Calculated properties

With optB88-vdW, we obtain for hexagonal WTaTe₄ (P-6m2) a N(E) within ~0.4 eV of E_F of 0.443 states/eV per atom. With PBE, we obtain for a Se_P center in tetragonal Sc₂PBr₃ (P4/mmm) (1 in 4) a N(E) within ~0.4 eV of E_F of 0.277 states/eV per atom. With PBE+D3(BJ), we obtain for orthorhombic MoW₂NbSe₈ (Imm2) (remark: doubtful) a N(E) within ~0.4 eV of E_F of 0.283 states/eV per atom. Calculations on Pb substituting for Bi (site 2 of 2) in Bi2FeAlO6 (R3) (1 in 6) with PBE+U yield a cell spin magnetic moment of 14 μ_B and a largest atomic spin magnetic moment of 3.855 μ_B. Calculations on a (100) film of Ga2O3 (about 12 Å thick, with In for the outermost Ga) with r2SCAN yield a VBM depth below vacuum of 6.8 eV. With PBE+D3, we obtain for tetragonal ordered Ga₀.₂Al₀.₈As (I-4) (remark: doubtful) an electron effective mass of 0.33 m_e. Calculations on a sheet of alpha-GeSe (Pnma) (4 layers) with r2SCAN+rVV10 (remark: doubtful) yield an electron effective mass of 0.17 m_e. With rSCAN, we obtain for the (11-20) surface plane of InN (5.3 Å film) an electron affinity of 4.9 eV. When InN (P63mc) is measured, the electron affinity is 5.8 eV (approximate). With r2SCAN, we obtain for cubic Al₄RhRu₃ (Im-3m) a transverse acoustic velocity v_T in polycrystalline form of 3.815 km/s and a θ_D from the mean sound velocity of 534.5 K. With r2SCAN0+D4, we obtain for tetragonal ordered K₀.₄Na₀.₆Cl (I4/mmm) a calculated VBM–CBM gap of 7.4 eV. With PBE, we obtain for monoclinic WMn₃Co₄P₄ (Pm) a magnetic moment per atom of 0.8 Bohr magnetons per atom. With PET-OMat-S (machine-learned potential), we obtain for a Sb_W center in a sheet of WTe₂ (1 in 12) a substitution energy of 2.2 eV. With PBEsol, we obtain for a V_O (q = 0) center (site 2 of 3) in rhombohedral Al₂O₃ (R3m) (35-atom cell, Al-rich) (remark: doubtful: it includes the strain energy of another functional's geometry) a formation enthalpy of 1.6 eV. With PBE, we obtain for an In_Si center in trigonal Al₂SrSi₂ (P-3m1) (1 in 12) a substitution energy of 1.1 eV. Calculations on a Ga_In center in rhombohedral ordered Al₀.₇₅In₀.₂₅ (R-3m) (under -1.5% of biaxial strain in the (111) plane, 1 in 9) with PBE yield a N(E) within ~0.4 eV of E_F of 0.443 states/eV per atom. With PET-OMat-S (machine-learned potential), we obtain for an Y_Zr center in tetragonal ordered Zr₀.₅Ti₀.₅O₂ (I-4m2) (1 in 5) a substitution energy of 1.7 eV. With PBE+D3(BJ), we obtain for a Bi_Te center in hexagonal ordered In₀.₅Ga₀.₅Se₀.₅Te₀.₅ (P-6m2) (1 in 8) (remark: doubtful: the moment doesn't fit the electron count, so bands are partly filled on this k-mesh) a cell spin magnetic moment of 0.667 μ_B and a largest atomic spin magnetic moment of 0.182 μ_B. Calculations on a V_Mg (q = 0) center in monoclinic MgSiO₃ (C2/m) (30-atom cell) with PBEsol (remark: doubtful: the moment doesn't fit the electron count, so bands are partly filled on this k-mesh) yield a cell spin magnetic moment of 1.779 μ_B and a largest atomic spin magnetic moment of 0.518 μ_B. Calculations on Ga3FeO6 (R3) with PET-OMat-S (machine-learned potential) yield a mixing energy relative to Fe₂O₃ and Ga₂O₃ in the R-3c structure of -5.159 meV/atom. With PBE, we obtain for L10 CoPt (P4/mmm) a N(E) within ~0.2 eV of E_F of 1.129 states/eV per atom, an average electron speed at the Fermi level of 3.798 10⁵ m/s, a spin polarization near the Fermi level of -64.21 % and a largest atomic spin magnetic moment of 1.953 μ_B. Experiment gives it an ordered moment of 1.7 μB (for Co, on a powder). With HSE06@PBE, we obtain for monoclinic Zr₂Si₂SO₇ (Cm) a calculated VBM–CBM gap of 4.4 eV. Calculations on the (100) surface plane of orthorhombic CoTiSi (Pnma) (6.1 Å film) with MACE-MPA-0 (machine-learned potential) yield a surface energy of 2.8 J m⁻². With MS2, we obtain for the (110) surface plane of cubic CoVSi (F-43m) (11.4 Å film) (remark: doubtful: it includes the strain energy of another functional's geometry) a surface energy of 3.0 J m⁻². With PBEsol, we obtain for TaNbCo6 (P4/mmm) a N(E) within ~0.4 eV of E_F of 1.062 states/eV per atom. With PBE, we obtain for Si substituting for Ga (site 4 of 6) in Ga6PAs5 (P3m1) (1 in 18) (remark: doubtful) a substitution energy of 1.2 eV. Calculations on the (110) surface plane of cubic PbFeRu₂ (Fm-3m) (6.6 Å film) with PBEsol yield a work function Φ of 4.4 eV. Calculations on YRu3Al2 (P6/mmm) with PBEsol yield an a of 5.413 Å and a lattice constant c of 3.916 Å. Calculations on the (11-20) surface plane of trigonal ordered Hg₀.₅Zn₀.₅Se₀.₅Te₀.₅ (P3m1) (4.3 Å film) with SevenNet-l3i5 (machine-learned potential) yield a surface energy of 0.1 J m⁻². Calculations on tetragonal GaTlTe₂ (I4/mcm) with PBEsol yield a bulk elastic modulus of 29 GPa. Calculations on clausthalite (PbSe) with HSE06@PBE yield a calculated widest gap in the density of states around E_F of 0.716 eV and a calculated E_LUMO − E_HOMO of 0.716 eV. As measured, it has a band gap of 0.27 eV (cubic, 300 K). Calculations on the (111) surface plane of cubic CoAl₃ (Pm-3m) (6.5 Å film) with MEAM (force field) yield a surface energy of 1.1 J m⁻². Calculations on the (001) surface plane of tetragonal LaC₂ (13.1 Å film) with PBE+D3 (remark: doubtful: it includes the strain energy of another functional's geometry) yield a surface energy of 1.0 J m⁻².